Simulation summary

* BYNO (110) surface (Fm-3m), film thickness 8.9 Å: PBEsol calculated VBM–CBM gap 2.40 eV [expt.: bulk Ba2YNbO6 (Fm-3m): band gap 3.8 eV (powder, diffuse reflectance)]
* MgCdSe2 (I-42d): r2SCAN calculated VBM–CBM gap 2.16 eV
* cubic germanium telluride (Fm-3m): PBEsol calculated VBM–CBM gap 0.16 eV [expt.: GeTe (distorted rock salt, R3m): band gap 0.6 eV]
* HZO (010) surface (Pmmn), film thickness 5.4 Å: HSE06@PBE calculated VBM–CBM gap 4.31 eV
* Pt3Au (001) surface (C2/c), film thickness 4.6 Å: PW91 calculated VBM–CBM gap 0.00 eV
* C2Si (11-20) surface (P3m1), film thickness 8.8 Å: r²SCAN+rVV10 calculated VBM–CBM gap 0.15 eV
* cadmium oxide (110) surface (F-43m), film thickness 7.2 Å: PBE+D3 calculated VBM–CBM gap 0.76 eV [expt.: bulk CdO (Fm-3m): optical gap 2.3 eV (direct)]
* MgCdHgZnS4 (P3): LDA calculated VBM–CBM gap 1.15 eV
* Hg5Se4Te (I-4m2), (100) surface, 6.6 Å film: HSE06 calculated VBM–CBM gap 1.26 eV
* Ni3Ga4 (001) surface (C2/m), film thickness 13.7 Å: PBEsol calculated VBM–CBM gap 0.00 eV
* rock-salt BaS (Fm-3m), (110) surface, 6.8 Å film: PBE calculated VBM–CBM gap 1.18 eV [expt.: bulk BaS (Fm-3m): band gap 3.78 eV]
* Zr2Br5Cl3 (P1): LDA calculated VBM–CBM gap 2.70 eV
* ScCu (R-3m): PBE calculated VBM–CBM gap 0.00 eV [expt.: ScCu (CsCl type, Pm-3m): band gap 0 eV (a metal, no gap)]
* B20 nickel monosilicide (110) surface (P213), film thickness 9.5 Å: LDA calculated VBM–CBM gap 0.00 eV [expt.: bulk NiSi (Pnma): band gap 0 eV (a metal, no gap)]
* rubidium auride (110) surface (Pm-3m), film thickness 17.8 Å: HSE06@PBE calculated VBM–CBM gap 0.98 eV
* Al2TeSe, two-dimensional (2D) nanosheet: HSEsol calculated VBM–CBM gap 2.32 eV